With HSE12s, we obtain for neutral Mg_{Zr} in MgZrRhIn (space group F-43m) (32-site supercell) a computed electronic gap between occupied and empty levels of 0.000 eV and a max. atomic spin moment m_s of 0.122 μB.

Calculations on MgCu2SiS4 (space group Pmn21) with DD-r2SCANH yield a computed largest spacing between adjacent energy levels near the Fermi level of 3.340 eV and a computed electronic gap between occupied and empty levels of 3.340 eV. Measurements on it find a band gap of 3.2 eV (orthorhombic).

With HSE06, we obtain for the (0001) surface plane of hexagonal LaH3O3 (space group P63/m) (t_film = 3.8 Å) a CBM depth below vacuum of 1.08 eV.

With PBEsol, we obtain for the (001) surface plane of FeAuZn (space group P4/nmm) (t_film = 9.5 Å) a density of states within about 0.2 eV of the Fermi energy of 0.699 states/eV per atom, a spin polarisation near the Fermi level of -31.30 % and a max. atomic spin moment m_s of 2.229 μB.

With SCAN+rVV10, we obtain for As substituting for Al (site 1 of 2) in D022 NbAl3 (space group I4/mmm) (1 in 27) (remark: doubtful: it includes the strain energy of another functional's geometry) an energy of substitution of 1.15 eV.

Calculations on Bi_{Sc} in ScHCl (space group R-3m) (1 of 8 replaced) with rev-vdW-DF2 (remark: doubtful: it includes the strain energy of another functional's geometry) yield an energy of substitution of 4.56 eV.

With LDA, we obtain for the (001) surface plane of ordered Sr0.8Ca0.2O (space group I4/m) (t_film = 5.1 Å) a CBM depth below vacuum of 1.52 eV.

Calculations on the (001) surface of CsIF (space group I4/mmm) (10.5 Å film) with HSE06 yield a work function Φ of 6.26 eV.

Calculations on the (001) surface plane of Ni2SnSb (space group Pmmn) (t_film = 13.5 Å) with HSE06 yield a computed band-gap energy of 0.00 eV.

With PBEsol, we obtain for the (10-10) surface plane of Nb4V2Mo3 (space group P-3m1) (t_film = 11.6 Å) a work function Φ of 3.94 eV.

Calculations on Cu2Zn3 (space group Fdd2) with HSEsol yield a density of states within about 0.2 eV of the Fermi energy of 0.181 states/eV per atom.

With r2SCAN, we obtain for Pb_{Ge} in LaRh6Ge3As (space group P-6m2) (1 of 9 replaced) a density of states within about 0.4 eV of the Fermi energy of 0.388 states/eV per atom.

With r2SCAN-L, we obtain for Zr substituting for Sc in ScAu2AgGa2 (space group P-3m1) (1 in 6) a density of states within about 0.4 eV of the Fermi energy of 0.463 states/eV per atom.

Calculations on chalcopyrite CdGeAs2 with PBE0 yield a computed largest spacing between adjacent energy levels near the Fermi level of 0.940 eV and a computed electronic gap between occupied and empty levels of 0.940 eV. In the lab, CdGeAs2 (I-42d) shows a band gap of 0.53 eV.

With PET-OMat-S (machine-learned potential), we obtain for Ti2Pd2Sn (space group R-3m) a softest optical mode frequency at q = 0 (negative if unstable) of 97.42 cm⁻¹.

Calculations on the (100) surface plane of Ni3Ge (space group I4/mmm) (t_film = 9.0 Å) with SCAN+rVV10 (remark: doubtful: it includes the strain energy of another functional's geometry) yield a surface energy of 2.36 J/m2.